CsIrPb4 (space group P4/nbm)
functional: GGA-PBE
V/N: 36 Å³ per atom

Ir3YB2 (space group P6/mmm, No. 191)
functional: r²SCAN
V/N: 13 Å³ per atom
expt.: Ir3YB2 (C2/m): volume = 13.18 Å³/atom (diffraction)

LiMgIrH6 (space group F-43m)
functional: r²SCAN
V/N: 8 Å³ per atom

Sr4N2ICl (space group R-3m)
functional: r2SCAN+rVV10
V/N: 25 Å³ per atom

GaGe14VO32 (space group Cmmm, No. 65)
functional: r2SCAN+rVV10
V/N: 9 Å³ per atom

MnBrCl (space group P2/m, No. 10)
functional: r2SCAN+rVV10
V/N: 25 Å³ per atom

TmNiIn (space group P-62m)
functional: r²SCAN
V/N: 19 Å³ per atom

RbBiGaF7 (space group P-1)
functional: r²SCAN
V/N: 16 Å³ per atom

Ge3S4F4 (space group P-4, No. 81)
functional: r2SCAN+rVV10
V/N: 19 Å³ per atom

LaOsGe2 (space group P21/m)
functional: r²SCAN
V/N: 21 Å³ per atom

PbCaTeO6 (space group P312, No. 149)
functional: r2SCAN+rVV10
V/N: 14 Å³ per atom

ErNi2Si2 (space group I4/mmm)
functional: r²SCAN
V/N: 14 Å³ per atom
expt.: volume = 14.84 Å³/atom (295 K, diffraction)